Computed values

Crystal & Symmetry & Functional & Remark & Result & measured \\
\hline
HfFeIrAl & F$\bar{4}$3m & r2SCAN with spin–orbit coupling & - & r2SCAN E$_{g}$ w/ SOC 0.45 eV & - \\
Ca$_{3}$Mg$_{2}$ & P4/mbm & DFT (r2SCAN) & - & ρλ product along the least favorable axis 14.1 ×10⁻¹⁶ Ω m² & - \\
SnGeSiO$_{6}$ & P312 & DFT (r2SCAN) & - & band gap pressure coefficient 58.7 meV/GPa; theoretical band gap volume deformation potential -14.4 eV; theoretical rate of change of the minimum vertical gap with the natural logarithm of volume -14.0 eV; bulk modulus (K) 245 GPa & - \\
Sc$_{3}$Sb$_{2}$P & Fddd & DFT (r2SCAN) & - & mean Bader basin volume V$_{Bader}$ of Sc 11.7 Å³; mean Bader basin volume V$_{Bader}$ of Sb 36.5 Å³; mean Bader basin volume V$_{Bader}$ of P 30.2 Å³ & - \\
CuCoSiS$_{4}$ & Imma & r2SCAN shifted to the HSE06 gap & - & n(0) 3.27; electronic dielectric constant 10.7; optical constant n at 589 nm 4.12; birefringence Δn at long wavelengths 0.111; 589 nm birefringence 0.234; energy at which direct absorption first reaches 1 per micrometre 1.69 eV & - \\
TmPtIn & P-62m & DFT (r2SCAN) & - & formation energy per atom -1.14 eV atom⁻¹ & - \\
Sr$_{3}$ScP$_{3}$ & Pnma & r2SCAN+rVV10 & - & principal component of the electric field gradient at the scandium site -0.97 ×10²¹ V/m²; asymmetry parameter η of the Sc EFG tensor 0.87; magnitude of the Sc quadrupole coupling constant 5.17 MHz; highest-frequency Sc NQR line 1.02 MHz & - \\
ScCoRh2B & P4/mmm & DFT (r2SCAN) & - & on-site magnetic moment m_Sc -0.12 μ_B; on-site magnetic moment m_Co 1.16 μ_B; on-site magnetic moment m_Rh 0.10 μ_B; on-site magnetic moment m_B -0.05 μ_B & - \\
Hf$_{2}$Zr$_{4}$C$_{3}$P$_{3}$ & C2/c & DFT (r2SCAN) & - & principal component of the electric field gradient at the hafnium site -4.12 ×10²¹ V/m²; asymmetry parameter η of the Hf EFG tensor 0.26; magnitude of the Hf quadrupole coupling constant 335 MHz; highest-frequency Hf NQR line 71.4 MHz & - \\
Rb3SmTm2Te6 & C2/m & r2SCAN+rVV10 & 4f levels left out & theoretical E$_{g}$ 1.59 eV & - \\
rubidium hexafluorobismuthate & R$\bar{3}$ & DFT (r2SCAN) & - & V/N 16.7 Å^3/atom & volume 16.93 Å³/atom (diffraction) \\
MoMnRhSi & F-43m & DFT (r2SCAN) & - & Si 3p PDOS per atom integrated over occupied states 2.8; Si 3p-band center vs. E$_{F}$ (occupied states) -4.39 eV & - \\